DFT results

[DFT (PBE)] Ta3Sb (Pm-3n): length of lattice vector a = 5.299 Å [lab value: a = 5.265 Å (diffraction)]
[DFT (PBE)] cobalt disilicide (#139), Sn-for-Si substitution, 1-in-16 doping, with -1.2% equibiaxial strain parallel to (001): length of lattice vector a = 3.743 Å, c = 5.594 Å, average nearest-neighbor distance at the 4-coordinate dopant site = 2.437 Å, change in cell volume per atom = 2.792 %
[DFT (PBE)] Ga5AlP4As2 (#156), Zn-for-Ga substitution (site 3 of 5), 1 in every 15 substituted: length of lattice vector a = 3.947 Å, c = 19.58 Å, average nearest-neighbor distance at the 4-coordinate dopant site = 2.420 Å, change in cell volume per atom = -0.327 %
[DFT (PBEsol)] LiGdSe2 (#166): length of lattice vector a = 4.055 Å, c = 19.10 Å
[DFT (PBEsol)] Mo3Ru6Co (#156): length of lattice vector a = 2.709 Å, c = 21.56 Å
[DFT-LDA] In2GaP2As (#44): length of lattice vector a = 4.072 Å, unit-cell parameter b = 12.17 Å, c = 5.765 Å, density = 5.070 g/cc, mean nearest-neighbor separation = 2.417 Å, shortest interatomic distance = 2.338 Å
[DFT (PBEsol)] HfZr2S6 (#164): length of lattice vector a = 4.689 Å, c = 8.675 Å
[DFT (PBEsol)] Li2Ga (#63), Hg-for-Ga substitution, 1 in every 12 substituted (remark: doubtful): length of lattice vector a = 4.514 Å, unit-cell parameter b = 9.466 Å, c = 4.346 Å, average nearest-neighbor distance at the 14-coordinate dopant site = 2.921 Å
[DFT (PBE)] SrSnN2 (P4/nmm): length of lattice vector a = 4.020 Å, c = 8.488 Å, density = 5.672 g/cc, mean nearest-neighbor separation = 2.192 Å, shortest interatomic distance = 2.053 Å
[r2SCAN meta-GGA] MgSc2GeO6 (P21/c), F substituting for O (site 1 of 3), 1 in 24: length of lattice vector a = 5.049 Å, unit-cell parameter b = 5.328 Å, c = 9.134 Å, average nearest-neighbor distance at the 4-coordinate dopant site = 2.204 Å, change in cell volume per atom = 2.044 %
[rev-vdW-DF2] SnGe4Te5 (#160): length of lattice vector a = 4.263 Å, c = 54.33 Å
[DFT (PBEsol)] sphalerite-type cadmium selenide, In-for-Cd substitution, 1 in every 16 substituted: length of lattice vector a = 6.116 Å, average nearest-neighbor distance at the 4-coordinate dopant site = 2.700 Å, change in cell volume per atom = 1.047 %
[DFT (PBEsol)] heptascandium decachloride (#12), O-for-Cl substitution (site 2 of 5), 1 in every 20 substituted: length of lattice vector a = 18.64 Å, unit-cell parameter b = 3.474 Å, c = 12.24 Å, average nearest-neighbor distance at the 3-coordinate dopant site = 1.983 Å, change in cell volume per atom = -1.078 %
[r2SCAN+rVV10] α-germanium monosulfide: length of lattice vector a = 10.61 Å, unit-cell parameter b = 3.602 Å, c = 4.437 Å [lab value: a = 10.47, b = 3.641, c = 4.297 Å (diffraction, on the paper's own axes)]
[r2SCAN meta-GGA] CdZnSSe (#160), Al-for-Zn substitution (next to 4 S), 1 in every 8 substituted: length of lattice vector a = 4.073 Å, c = 40.60 Å, average nearest-neighbor distance at the 4-coordinate dopant site = 2.342 Å, change in cell volume per atom = 1.496 %
[DFT (PBE)] manganese selenide (#166), Fe-for-Mn substitution, 1 in every 14 substituted: length of lattice vector a = 3.809 Å, c = 9.315 Å, average nearest-neighbor distance at the 6-coordinate dopant site = 2.651 Å, change in cell volume per atom = -0.727 %